Calculated properties

URu2Si2 [I4/mmm, #139]; PBE; formation energy -0.67 eV/atom
KSb [P2_1/c, #14]; vdW-DF2; formation energy -0.55 eV/atom [measured: formation enthalpy -83 kJ/mol, or -0.43 eV/atom (298 K, thermochemical tables)]
TiRh [P4/mmm]; r²SCAN+rVV10; formation energy -0.79 eV/atom [measured: TiRh (phase not stated): formation enthalpy -143 kJ/mol (calorimetry at 1400 K, high-temperature mixing calorimetry)]
CdI2-type VCl2 [P-3m1]; HSE06; formation energy -1.89 eV/atom [measured: formation enthalpy -452 kJ/mol (298 K)]
TiCl4 [P21/c]; PET-MAD (a learned potential that was trained on r²SCAN), at its own relaxed structure and not DFT's; formation energy -1.84 eV/atom
olivine-type Tm2ZnS4; PBE+D3; formation energy -1.76 eV/atom
double perovskite Ca2InNbO6; r2SCAN; formation energy -2.90 eV/atom
Hg3AsS4Cl [P6_3mc, #186]; SCAN; formation energy -0.30 eV/atom
KGaSnSe4 [I222, #23]; vdW-DF-cx; formation energy -0.67 eV/atom
Fe2P-type Pt2Ge; PET-MAD (a learned potential that was trained on r²SCAN), at its own relaxed structure and not DFT's; formation energy -0.36 eV/atom
Bi2WO6 [Pca2_1, #29]; LDA; formation energy -2.01 eV/atom [measured: formation enthalpy -1441 kJ/mol (oxide-melt solution calorimetry)]
Ni4B3 [Pnma, #62]; LAK; formation energy -0.19 eV/atom [measured: formation enthalpy -179.1 kJ/mol (orthorhombic, 298 K)]